ZrWTi2N4 (space group P-3m1, trigonal); PET-OMat-S (machine-learned potential); bulk modulus: 264 GPa
ordered Si0.5Ge0.5 (space group P63/mmc, hexagonal); DFT (LDA); bulk modulus: 85 GPa
Li2CdPb (space group Fm-3m, cubic); DFT (PBE); bulk modulus: 33 GPa
B1 ScN; DFT (PBEsol); bulk modulus: 214 GPa [experimental value: bulk modulus 221 GPa (powder, synchrotron XRD in a diamond anvil cell to 53.9 GPa)]
rock-salt SnSe (space group Fm-3m); r2SCAN+rVV10; bulk modulus: 60 GPa [experimental value: SnSe (GeS-type orthorhombic (Phase I), Pnma): bulk modulus 39.8 GPa (powder, 300 K, EOS fit to synchrotron XRD P-V data)]
YAu3 (space group Pm-3m, cubic); DFT (r2SCAN); bulk modulus: 109 GPa
ordered Mo0.75W0.25S2 (space group Imm2, orthorhombic); PET-OMat-S+D3(BJ) (machine-learned potential); bulk modulus: 60 GPa
AgScO2 (space group P3m1, trigonal); MACE-MPA-0 (machine-learned potential) (remark: doubtful: the cell is unstable against strain in DFT); bulk modulus: 74 GPa
Ca2ZrTiO6 (space group P4/mmm), on the lattice of Pb2ZrTiO6; r2SCAN+rVV10; bulk modulus: 151 GPa
Ba2ZrPbO6 (space group P4/mmm, tetragonal); DFT (PBE); bulk modulus: 126 GPa
Cd2InVO6 (space group C2/m, monoclinic); MACE-MPA-0 (machine-learned potential); bulk modulus: 160 GPa
GaLuO3 (space group R3, rhombohedral), constrained to the GaScO3 lattice; DFT (PBEsol); bulk modulus: 208 GPa
PbGa2H2 (space group P-3m1); PET-OMat-S (machine-learned potential); bulk modulus: 40 GPa
TiSiC2 (space group P63mc, hexagonal); DFT (PBEsol); bulk modulus: 187 GPa
CsCl-type PdIn; MACE-MPA-0 (machine-learned potential); bulk modulus: 105 GPa
TiSiO4 (space group Pmn21); MACE-MPA-0 (machine-learned potential); bulk modulus: 237 GPa